Computed values

Within PBEsol+DMFT, rhombohedral perovskite LaCuO3 is found to have a max. long-lived d moment (PM state) of 0.102 Bohr magnetons, a largest instantaneous d-shell magnetic moment of 0.941 Bohr magnetons and a mass enhancement m*/m of 1.317.

Within HSE06, Rb2TeSeS4 in P1 (-2.4% uniaxial strain along [001]) is found to have a longest Te–neighbour distance in the first coordination sphere of 2.873 Å and an avg. transverse strain εT of 0.987 %.

Within r²SCAN, Hf2Ru2SiGe3 in Amm2 is found to have a calculated bandgap energy of 0.00 eV.

Within PBEsol+SOC, CsFeSb in P4/nmm is found to have a DOS near EF (about ±0.2 eV) of 1.189 states/eV per atom, a maximum atom-resolved spin moment of 2.221 Bohr magnetons and a magnitude of the largest atomic orbital magnetic moment of 0.107 Bohr magnetons.

HfTaTeSSe2 in C2/m (+0.8% biaxial strain in the (010) plane) was studied in rev-vdW-DF2, where its volume equals 24.5 Å3/atom.

Co4NiCu3 in R-3m (at 5 GPa) was studied in r²SCAN, where its DOS near EF (about ±0.2 eV) equals 0.791 states/eV per atom, its spin polarisation near the Fermi level equals -64.07 % and its maximum atom-resolved spin moment equals 1.851 Bohr magnetons.

LiCuCl3 in Cmc21 was studied in rev-vdW-DF2, where its maximum atom-resolved spin moment equals 0.492 Bohr magnetons.

Within PET-OMAD-S (machine-learned potential), CdGa4Bi4Se in R3m (remark: without LO-TO splitting) is found to have a highest phonon wavenumber at q = 0 (without LO–TO splitting) of 221 cm^-1.

B2 CoFe in Pm-3m was studied in PBEsol, where its volume equals 11.0 Å3/atom. When it is measured, the volume is 11.66 Å³/atom (diffraction).

Within WC, SnGe5Se5Te in P2/m (at 2 GPa) is found to have a calculated bandgap energy of 0.00 eV.

Sc8Si4TeSe3 in R-3m was studied in r²SCAN, where its G_VRH equals 47.10 GPa, its VRH Young's modulus equals 117.3 GPa, its stiffness matrix element C11 equals 131.7 GPa, its stiffness matrix element C12 equals 44.02 GPa, its stiffness matrix element C13 equals 51.45 GPa and its stiffness matrix element C33 equals 134.3 GPa.

Within PBEsol, LaScCu2O4 in P-3m1 is found to have a calculated bandgap energy of 2.22 eV.